When SnSi4 (Cm, #8) (+2.4% biaxial strain in the (001) plane, other dimensions held) is calculated with HSEsol, the theoretical bandgap energy is 0.67 eV. We ran PBEsol on HfZr2N3 (I4/mmm) (+2% biaxial strain in the (100) plane) and found that its theoretical bandgap energy is 0.00 eV. When NaNbO3 (R3m) is calculated with HSE06@PBE, the theoretical bandgap energy is 4.22 eV. Experimentally, NaNbO3 (Pbcm) has a band gap of 3.26 eV. We ran PBE on Li2NiTiS4 (P2/m, #10) and found that its theoretical bandgap energy is 0.00 eV. We ran PBEsol on Sr2AlNbO6 (P4/mmm, #123) (-1% biaxial strain in the (100) plane) and found that its theoretical bandgap energy is 0.47 eV. We ran HSE06@PBE on a sheet of W2SSe3 and found that its theoretical bandgap energy is 2.19 eV. We ran PBE0@PBE on rutile-type SiO2 and found that its theoretical bandgap energy is 8.59 eV. Measurements on SiO2 (P42/mnm) find an optical gap of 8.75 eV (single crystal, 290 K, optical absorption threshold). We ran HSE06@PBE on Li2CaGeO4 (I-42m, #121) (-1.5% biaxial strain in the (001) plane) and found that its theoretical bandgap energy is 6.24 eV. When willemite-II Si3N4 (I-43d) (+2% uniaxial strain along [001], other dimensions held) is calculated with PBE0@PBE, the theoretical bandgap energy is 6.08 eV. When unstrained Si3N4 (amorphous) is measured, the band gap is 5.0 eV (approximate value). We ran HSE06 on B4NPAs2 (Pmm2, #25) (at 6 GPa) and found that its theoretical bandgap energy is 0.00 eV. We ran HSE06@PBE on AlN (+1.5% biaxial strain in the (0001) plane) and found that its theoretical bandgap energy is 5.07 eV. Experiment gives unstrained AlN (wurtzite, P63mc) a band gap of 6.2 eV (300 K, direct). We ran PBE on B3AlP2As2 (R3m, #160) and found that its theoretical bandgap energy is 0.00 eV. We ran rev-vdW-DF2 on Ge2SSe (P21/m, #11) (-1.5% uniaxial strain along [010]) and found that its theoretical bandgap energy is 0.93 eV. Experimentally, unstrained Ge2SSe (alloy, Pnma) has a band gap of 1.28 eV (optical absorption). When BeZnSeTe (P3m1, #156) (+0.75% biaxial strain in the (0001) plane) is calculated with PBE+D3(BJ), the theoretical bandgap energy is 1.41 eV. We ran PBEsol on InAlSb2 (P-4m2, #115) (+1% biaxial strain in the (110) plane) and found that its theoretical bandgap energy is 0.36 eV. When MgZnSiO4 (Imma, #74) (-2.4% uniaxial strain along [010]) is calculated with PBEsol, the theoretical bandgap energy is 3.26 eV. We ran HSE03 on sphalerite-type CdSe and found that its theoretical bandgap energy is 1.38 eV. Experiment gives it a band gap of 1.7 eV (sphalerite, 300 K, direct). When zinc-blende GaAs (F-43m) is calculated with HSE06@PBE, the theoretical bandgap energy is 1.24 eV. As measured, it has a band gap of 1.42 eV (zincblende, 297 K, earlier measurement quoted from literature). We ran GW (G₀W₀@PBEsol) on SnSSe (P-3m1, #164) (-0.8% biaxial strain in the (0001) plane) and found that its theoretical bandgap energy is 1.26 eV. Measurements on SnSSe (alloy, P-3m1) find a band gap of 1.59 eV (nanostructure, diffuse reflectance). When Sc2AlGaO6 (R3, #146) (-1.2% biaxial strain in the (0001) plane) is calculated with PBE, the theoretical bandgap energy is 4.64 eV. When Zn2SSe (P3m1, #156) is calculated with HSE06@PBE, the theoretical bandgap energy is 2.52 eV. We ran HSE06@PBE on Sn3SiC4 (P-43m) (+1% biaxial strain in the (001) plane, other dimensions held) and found that its theoretical bandgap energy is 2.33 eV. We ran HSE06@PBE on a sheet of In3GaSe4 and found that its theoretical bandgap energy is 2.44 eV. When Ta3Nb4C7 (C2/m, #12) is calculated with MS2, the theoretical bandgap energy is 0.00 eV.